Calculated properties

| formula | symmetry | case | method | remark | result | experimental value |
|---|---|---|---|---|---|---|
| ZrSeS | P3m1 | - | OFR2 | - | a-axis lattice constant 3.709 angstrom; cell parameter along the c axis 6.080 angstrom | - |
| rhombohedral thallium bismuth disulfide (TlBiS2) | No. 166 | - | r2SCAN+D4 | - | a-axis lattice constant 4.108 angstrom; cell parameter along the c axis 22.288 angstrom | a = 4.104, c = 21.93 Å (X-ray diffraction) |
| tetragonal manganese distannide (MnSn2) | No. 140 | - | rVV10 | in its own antiferromagnetic order | total magnetic moment per atom 0.0 μ_B/atom | - |
| double perovskite Ca2InNbO6 | - | - | revPBE+D3 | - | low-frequency dielectric constant 29 | Ca(In0.5Nb0.5)O3 (alloy, perovskite): static permittivity = 30 (ceramic, microwave frequency) |
| YB6 | Pm-3m | - | HSE06+D3 | - | Debye characteristic temperature 744 K | Debye temperature = 706 K (CaB6-type cubic, single crystal, calorimetric, low-temperature specific heat) |
| monoclinic Pb2VO2(SeO3)2Cl | No. 4 | - | r2SCANh | - | calculated smallest direct band-gap energy Eg,dir 2.48 eV | - |
| ZnSc2S4 | Fd-3m | - | r2SCAN0 | - | calculated band-gap energy 2.5 eV | band gap = 2.1 eV (spinel) |
| LiF | Fm-3m | - | r2SCANh | - | elastic tensor component C33 142 GPa; elastic tensor component C44 68.7 GPa; elastic tensor component C66 68.7 GPa | C44 = 63.5 GPa (NaCl structure, single crystal, 298 K, adiabatic, ultrasonic) |
| thortveitite-type dimanganese diphosphate | No. 12 | - | r2SCAN+D4 | in its own antiferromagnetic order | total magnetic moment per atom 0.0 μ_B/atom | - |
| orthorhombic PbFeO(BO3) | No. 62 | - | RPBE | - | cell volume per atom 14 Å3/atom | volume = 12.43 Å³/atom (diffraction) |
| rhombohedral arsenous iodide (AsI3) | No. 148 | - | BEEF-vdW | - | cell volume per atom 48 Å3/atom | volume = 40.19 Å³/atom (diffraction) |
| wolframite indium orthotantalate | No. 13 | - | r²SCAN | - | E_form -2.6 eV per atom | - |
| B2 LuIr | - | - | r2SCANh | - | Ir spin moment 0.22 Bohr magnetons | - |
| YIG (yttrium iron garnet) | - | on the r2SCAN+U structure | r2SCANh | - | calculated band-gap energy 2.8 eV | band gap = 3.0 eV |
| spinel-type potassium mercuricyanide | - | - | revTPSS | - | a-axis lattice constant 13.023 angstrom | a = 12.786 Å (cubic) |
| yellow indium monochloride | - | - | HSE06 | - | calculated smallest direct band-gap energy Eg,dir 2.92 eV | - |